DFT results

Crystal	Symmetry	Method	Volume per atom [Å^3/atom]	measured
Mn3O4	I41/amd	r2SCAN+U	11	volume 11.25 Å³/atom (295 K, diffraction)
Dy3Ni2Ge3	Cmcm	r2SCAN	19	-
Bi<sub>2</sub>NiTi<sub>4</sub>	I4/mcm, no. 140	r2SCAN	19	-
CoAl3O6	R3	r2SCAN	9	-
AgAsO2	C2	r2SCAN	17	-
GaBiSe<sub>3</sub>	P2<sub>1</sub>/m, no. 11	r2SCAN+rVV10	28	-
Be<sub>2</sub>MgSe<sub>3</sub>	Cmc2<sub>1</sub>, no. 36	r2SCAN	20	-
Sn<sub>4</sub>Ba<sub>3</sub>P<sub>6</sub>	P2<sub>1</sub>/m, no. 11	r2SCAN	29	-
β-platinic oxide	Pnnm, no. 58	r2SCAN	11	-
Zn<sub>6</sub>Ni<sub>6</sub>Y	Immm, no. 71	r2SCAN	13	-
Al<sub>2</sub>TeSe<sub>2</sub>	Cc, no. 9	r2SCAN	28	-
SnCrRh<sub>2</sub>	I4/mmm, no. 139	r2SCAN	15	-
AuScGe	P6<sub>3</sub>mc, no. 186	LDA	18	volume 18.34 Å³/atom (diffraction)
Fe2CoSn	F-43m	r2SCAN	13	-
MoY<sub>2</sub>O<sub>6</sub>	P2<sub>1</sub>2<sub>1</sub>2<sub>1</sub>, no. 19	r2SCAN	13	MoY2O6 (C2/c): volume 12.70 Å³/atom (diffraction)
InTi<sub>3</sub>N	Pm-3m, no. 221	r2SCAN	15	-
Ga<sub>4</sub>Au<sub>3</sub>Sr	P4/mmm, no. 123	r2SCAN	21	-
Ga4TiO8	C2/m	HSE06	11	-
KZn4P3	R-3m	LAK	21	volume 20.19 Å³/atom (200 K, diffraction)
VO2(B)	C2/m	r2SCAN	11	volume 11.42 Å³/atom (diffraction)
SbP<sub>3</sub>O<sub>9</sub>	Cc, no. 9	r2SCAN	15	-
Ga<sub>11</sub>ZnZrHf<sub>3</sub>	P4mm, no. 99	r2SCAN	17	-
HfGdF<sub>7</sub>	P2<sub>1</sub>, no. 4	r2SCAN+rVV10	15	-
ditungsten trinitride	Cm, no. 8	r2SCAN	11	-
Sn<sub>3</sub>Co	Cmce, no. 64	r2SCAN+rVV10	21	-
stoiberite (V<sub>2</sub>Cu<sub>5</sub>O<sub>10</sub>)	-	r2SCAN+U	12	volume 11.50 Å³/atom (diffraction)
Cu<sub>2</sub>KS<sub>3</sub>	Cmcm, no. 63	r2SCAN	21	-
Hg2GeSe4	I-4	r2SCAN+rVV10	26	volume 25.93 Å³/atom (diffraction)
ZnC<sub>5</sub>PO<sub>3</sub>NH<sub>6</sub>Cl<sub>2</sub>	P2<sub>1</sub>/c, no. 14	r2SCAN+D4	13	volume 12.99 Å³/atom (110 K, diffraction)
vacancy-ordered double perovskite Cs2TeCl6	Fm-3m	r2SCAN+rVV10	31	volume 31.65 Å³/atom (diffraction)
Al<sub>16</sub>Rh<sub>7</sub>Hf<sub>6</sub>	Fm-3m, no. 225	r2SCAN	16	-
Ta<sub>2</sub>HfN	P4/nmm, no. 129	r2SCAN	15	-